Task: estimate the OFR2 result for GaLuNY₂ (space group #123).
Answer: volume per atom 20.2 Å3/atom

Q: What does DFT (PBEsol) give for Al₂Ga₃Ru (space group #166) (remark: without LO-TO splitting)?
A: The highest optical phonon frequency at Γ is 354 1/cm.

Task: estimate the DFT (PBEsol) result for IrNi₄Zn₅ (space group #123).
Answer: lowest zone-center optical phonon frequency (negative if imaginary) 71.72 1/cm

Q: What does EAM (force field) give for Pd₃Pt₂ (space group #139) (+1.5% biaxial strain in the (110) plane)?
A: The volume per atom is 14.8 Å3/atom.

Q: What does OFR2 give for CaSnSr (space group #216)?
A: The electron effective mass m* is 0.46 m0.

Task: estimate the HISS result for SnGe3SeTe3 (space group Pm) (-0.5% biaxial strain in the (001) plane).
Answer: calculated min. direct gap 0.985 eV

Q: What does rev-vdW-DF2 give for AlBN₂ (space group #8) (+0.5% biaxial strain in the (010) plane)?
A: The strain energy Es is 0.618 meV atom⁻¹ and the mean in-plane stress σ∥ (positive = tensile) is 2.397 GPa.

Task: estimate the EAM (force field) result for AgCo₈Pd (space group #12).
Answer: volume per atom 12.3 Å3/atom

Task: estimate the DFT (PBEsol) result for BaRuSb (space group #129) (remark: without LO-TO splitting).
Answer: highest optical phonon frequency at Γ 218 1/cm

Q: What does DFT (r2SCAN) give for PdSi₂Zr₂ (space group #71)?
A: The N(E) within ~0.2 eV of EF is 0.571 states/eV per atom.

Q: What does DFT (r2SCAN) give for BiIn₄P₃ (space group #215)?
A: The formation energy per atom is -0.23 eV/atom.

Q: What does MACE-MPA-0 (machine-learned potential) give for Ca₂PSb₂ (space group #71)?
A: The Hill-averaged shear modulus GH is 26.20 GPa, the VRH Young's modulus is 66.65 GPa, the Poisson's ratio from the Hill-averaged bulk and shear moduli is 0.272, the longitudinal acoustic velocity (polycrystalline average) is 4.320 km/s, the transverse sound velocity vt of the polycrystalline aggregate is 2.417 km/s and the θD from the mean sound velocity is 269.5 K.

Task: estimate the hybrid DFT (HSE06) result for SnHfO3 (space group P21/m).
Answer: calculated min. direct gap 2.793 eV

Task: estimate the DFT-LDA result for N₂OTaY (space group #42).
Answer: calculated min. direct gap 1.428 eV
When N2OTaY (alloy, Pnma) is measured, the band gap is 2.1 eV (diffuse reflectance).

Q: What does DFT (PBEsol) give for ordered Sc₀.₅Al₀.₅N (space group #26) (+1.5% uniaxial strain along [010])?
A: The volume per atom is 11.6 Å3/atom.

Task: estimate the GAM result for BPd₃Zr (space group #221).
Answer: formation energy per atom -0.19 eV/atom

Q: What does hybrid DFT (HSE06) give for CuAlTe2 (space group I-42d) (-1.5% biaxial strain in the (100) plane)?
A: The lowest zone-center optical phonon frequency (negative if imaginary) is 56.85 1/cm.

Task: estimate the PET-OMAD-S (machine-learned potential) result for tetragonal LaO₄V.
Answer: Hill-averaged shear modulus GH 30.04 GPa, VRH Young's modulus 77.26 GPa, elastic constant C11 104.0 GPa, elastic constant C12 4.02 GPa, elastic constant C13 44.27 GPa and elastic constant C33 207.9 GPa

Task: estimate the r²SCAN+rVV10 result for Fe2PdPtNi4B4 (space group Amm2) (remark: doubtful: it includes the strain energy of another functional's geometry).
Answer: alloy formation enthalpy from the Fmm2 parent compounds FePdNi₂B₂ and FePtNi₂B₂ -0.477 meV atom⁻¹

Q: What does DFT (r2SCAN) give for RbHgScF6 (space group P312) (+2.4% uniaxial strain along [11-20], other dimensions held)?
A: The lowest zone-center optical phonon frequency (negative if imaginary) is 50.71 1/cm, the average ε∞ is 2.127 and the long-wavelength refractive index n∞ averaged over polarisation directions is 1.458.

Q: What does vdW-DF-cx give for Ba2ZrGeO6 (space group Fm-3m)?
A: The calculated band gap is 3.42 eV.

Q: What does EAM (force field) give for Ag₄Al (space group #71)?
A: The lowest zone-center optical phonon frequency (negative if imaginary) is 52.51 1/cm.

Q: What does DFT-LDA give for CaGa2Se4 (space group I422)?
A: The calculated min. direct gap is 1.674 eV.

Q: What does DFT (r2SCAN) give for CaCo₂Si₂ (space group #139)?
A: The volume per atom is 14.8 Å3/atom.